First-principles data

crystal, symmetry, system, measured, functional, remark, result
Pd5Ga, Pmmn, -, -, PET-OMAD-S (machine-learned potential), -, K0 178 GPa
Al5 Ir1 Nb2, "C2/m, monoclinic", -, -, r2SCAN, -, mean density of states in a window of roughly ±0.2 eV centred on EF 0.517 states/eV per atom
Mo1 S4 V1, "R3m, rhombohedral", -, -, TASK, -, magnetization M 0.17 Bohr magnetons per atom
NiTe2, Cmcm, -, NiTe2 (P-3m1): volume = 22.94 Å³/atom (diffraction), LDA, -, average volume per atom 22.3 Å³/atom
Cu4 Pt5 Rh1, "P4/mmm, tetragonal", -, -, MACE-MPA-0 (machine-learned potential), -, ΔHf -0.11 eV atom⁻¹
Al2 S1 Se2, "I41md, tetragonal", -3.6% axial strain in the [110] direction, -, HSE06+BSE, -, real part of the complex refractive index at 589 nm with excitonic effects 2.370
Ga1 P1 W1, "C2, monoclinic", "biaxial ε∥ = +3%, (001) plane", -, PBEsol, doubtful: it relaxed to a cell whose proportions differ from the given one's by over 8%, mean density of states in a window of roughly ±0.2 eV centred on EF 0.287 states/eV per atom; strain energy 19.31 meV/atom; mean in-plane normal stress in the tension-positive convention 7.277 GPa
Hf1 O2, "Pbcn, orthorhombic", -1.5% axial strain in the [001] direction, unstrained Hf1 O2 (P21/c): volume = 11.53 Å³/atom (diffraction), PBEsol, -, average volume per atom 12.0 Å³/atom
Ca1 Cu2 Se4, "I41/a, tetragonal", at 1 GPa, -, HSE06, -, calculated band gap 0.00 eV
N1 Ta1, "P-62m, hexagonal", sheared by +2.4% between the [1-100] and [11-20] axes, -, PBEsol, -, mean density of states in a window of roughly ±0.2 eV centred on EF 0.101 states/eV per atom; strain energy 3.339 meV/atom; shear stress τ 3.955 GPa
Nb1 Se8 Sn2 Ti1, "C2/m, monoclinic", -, -, HSE06, doubtful: it includes the strain energy of another functional's geometry, ΔHf -0.68 eV atom⁻¹
Cu2 Se4 Si1, "I-42m, tetragonal", -, -, LDA, -, mean density of states in a window of roughly ±0.2 eV centred on EF 0.791 states/eV per atom
M'-LuTaO4, -, "biaxial ε∥ = -1%, (100) plane", unstrained LuTaO4 (P2/c): volume = 11.92 Å³/atom (diffraction), PET-MAD-S 1.6 (machine-learned potential), -, average volume per atom 11.6 Å³/atom
Ge3 Se1 Sn2 Te4, "Imm2, orthorhombic", -, -, PET-MAD-S 1.6 (machine-learned potential), -, ΔHf -0.13 eV atom⁻¹
Ba3 Pd4 Sr1 Te4, "C2, monoclinic", "biaxial ε∥ = -0.75%, (010) plane", -, LDA, -, calculated min. direct gap 0.489 eV
TcPt3O6, Cmmm, "+3% biaxial strain in the (010) plane, other dimensions held", -, r2SCAN, -, ⟨dNN⟩ 2.052 Å; shortest O–neighbor distance in the first coordination shell 2.010 Å; distance from oxygen to the furthest atom in its first coordination sphere 2.586 Å
Cr1 F6 Mn1, "R-3, rhombohedral", -, -, r2SCAN, doubtful, ΔHf -2.92 eV atom⁻¹
C7H4BrNSe, P21, -, -, r2SCAN+D3(BJ)-ATM, doubtful, harmonic average of the effective mass of holes over crystal directions 3.953 mₑ
triclinic CaGe2O5, -, -, -, HSE06, -, energy at which optical absorption first reaches 10 per micrometre 5.969 eV; optical reflectance for 589 nm light 8.487 %; 589 nm refractive index 1.822; imaginary refractive index (589 nm) 0.000; 193 nm refractive index 2.126; imaginary refractive index (193 nm) 0.219
Fe4 Mn1 V1, "F-43m, cubic", using the VMoFe4 cell parameters, -, PET-OMat-S (machine-learned potential), -, VRH shear modulus G 74.04 GPa; isotropic Young's modulus in the Voigt–Reuss–Hill (VRH) scheme 189.0 GPa; elastic stiffness constant C11 218.3 GPa; elastic stiffness constant C12 102.1 GPa; elastic stiffness constant C44 87.08 GPa; isotropic Poisson ratio (VRH) 0.276
Al2 Li1 Nb1 O6, "R3, rhombohedral", -, -, PBEsol, -, elastic stiffness constant C13 79.13 GPa; elastic stiffness constant C33 273.2 GPa; elastic stiffness constant C44 73.72 GPa; isotropic Poisson ratio (VRH) 0.283; vL (polycrystal) 7.989 km/s; polycrystalline shear wave velocity 4.397 km/s
Bi1 Na2 Rb1, "Pmmn, orthorhombic", -, -, PET-MAD-S 1.6 (machine-learned potential), doubtful: it relaxed to a cell whose proportions differ from the given one's by over 8%, K0 11 GPa
Cr1 Mo8, "I4/mmm, tetragonal", "biaxial ε∥ = +2%, (001) plane", -, HSE06, -, mean density of states in a window of roughly ±0.2 eV centred on EF 0.461 states/eV per atom
CsK2MnS4, I-42m, -, -, r2SCAN, -, ΔHf -1.06 eV atom⁻¹